Calculated properties

When orthorhombic GeSn2SiO8 (Imm2) is calculated with PBE, the E_form is -1.8 eV per atom. We ran PBE on hexagonal LaNbInC (P6_3mc) and found that its lattice constant a is 3.346 angstrom and its unit-cell parameter c is 16.59 angstrom. We ran PBEsol on tetragonal RhCoAl2 (P4/mmm) and found that its bulk modulus is 202 GPa. We ran PET-MAD-S 1.6 (machine-learned potential) on Si2CGe (R3m) and found that its E_form is 0.4 eV per atom. When a sheet of 1T-SnSe2 (P-3m1) (2 layers) is calculated with RPBE+D3, the calculated smallest valence-to-conduction band gap at the same k-point is 1.012 eV. As measured, bulk SnSe2 (CdI2 type, P-3m1) has a smallest direct gap of 1.97 eV (single crystal, 77 K, allowed direct transitions, optical absorption edge). We ran PBE on an orthorhombic PdSn4(001) slab (Ccce) (13.1 Å slab) (remark: doubtful) and found that its density of states within about 0.2 eV of the Fermi energy is 0.512 states/eV per atom. When the (001) surface of rock-salt SnTe (Fm-3m) (9.4 Å film) is calculated with revPBE, the VBM depth below vacuum is 4.0 eV. We ran LDA on a B1 scandium monosulphide(110) slab (9.1 Å slab) (remark: doubtful: it includes the strain energy of another functional's geometry) and found that its surface formation energy is 1.3 J/m². We ran PBEsol on neutral Li at an interstitial site in tetragonal NaAgO (I4/mmm) (36-atom supercell, elemental reference states) and found that its formation enthalpy is -1.1 eV. We ran PBEsol on a monoclinic YSc4N5(100) slab (C2/m) (13.9 Å slab) and found that its surface formation energy is 3.1 J/m². When tetragonal Hf2RuNi (P4/mmm) is calculated with PET-OMat-S (machine-learned potential), the elastic stiffness c44 is 58.58 GPa, the VRH Poisson's ratio is 0.344, the longitudinal acoustic velocity (polycrystalline average) is 4.341 km s⁻¹, the vt (polycrystal) is 2.115 km s⁻¹ and the ΘD (elastic) is 277.6 K. We ran PBE+D3(BJ) on tetragonal Ti3SnSi4S16 (I-4m2) and found that its harmonic mean of the directional hole effective masses is 1.097 m0 and its maximum zone-centre vibrational frequency of the computational cell is 602.9 cm^-1. We ran PBE on a tetragonal CoNi2Si6(100) slab (I4/mmm) (5.7 Å slab) and found that its density of states within about 0.2 eV of the Fermi energy is 0.497 states/eV per atom. When the (11-20) surface of GaAlAs2 (R3m) (8.0 Å film) is calculated with r2SCAN, the E_vac − E_CBM is 4.0 eV. We ran r²SCAN+D4 on a beta-disilver telluride(010) slab (9.1 Å slab) and found that its E_vac − E_CBM is 4.1 eV. When a Se-for-Br substitution in vacancy-ordered double perovskite potassium bromoplatinate (Fm-3m) (1-in-24 replacement) is calculated with revTPSS, the total spin moment ms of the cell is 1 μ_B and the max. atomic spin moment ms is 0.477 μ_B. We ran LDA on a C54 titanium disilicide(001) slab (6.4 Å slab) (remark: doubtful: it includes the strain energy of another functional's geometry) and found that its surface formation energy is 2.3 J/m². We ran PBEsol on monoclinic GeSnO4 (C2) and found that its E_form is -1.5 eV per atom. We ran PBEsol on tetragonal Mn2CoNi (P4/mmm) and found that its density of states within about 0.2 eV of the Fermi energy is 0.827 states/eV per atom, its mean Fermi velocity ⟨vF⟩ is 2.570 10⁵ m/s, its spin polarisation near the Fermi level is 42.92 % and its max. atomic spin moment ms is 3.087 μ_B. When the (111) surface of Ni (Fm-3m) (10.2 Å film) is calculated with WC, the workfunction is 5.2 eV. When the (111) surface of Ni (Fm-3m) is measured, the work function is 5.22 eV (fcc, single crystal, (111) face, thermionic emission). We ran rigid-ion Morse (force field) on cubic barium metastannate and found that its isotropic shear modulus μ (Hill approximation) is 92.21 GPa, its Hill-averaged Young's modulus is 230.6 GPa, its elastic stiffness c11 is 267.2 GPa, its elastic stiffness c12 is 97.48 GPa, its elastic stiffness c44 is 97.48 GPa and its VRH Poisson's ratio is 0.251. Measurements on it find a shear modulus of 99.9 GPa (polycrystal, 95% dense, ultrasonic pulse-echo), a Young's modulus of 244 GPa (ceramic, 298 K, 95% dense) and a Poisson's ratio of 0.22 (ceramic, 298 K, 95% dense, derived from measured E and G). When a trigonal CrMnSe2(10-10) slab (P-3m1) (13.2 Å slab) is calculated with PBE (remark: not the ground state), the magnetization M is 1.9 Bohr magnetons per atom. We ran PBE0@PBE on a wurtzite carborundum(11-20) slab (7.7 Å slab, dangling bonds saturated with H) and found that its E_vac − E_CBM is 1.4 eV. We ran PBE0 on cubic Sr2ZrTiO6 (Fm-3m) (remark: doubtful: it includes the strain energy of another functional's geometry) and found that its SrTiO3–SrZrO3 mixing energy (Pm-3m endmembers as reference) is 0.057 meV atom⁻¹.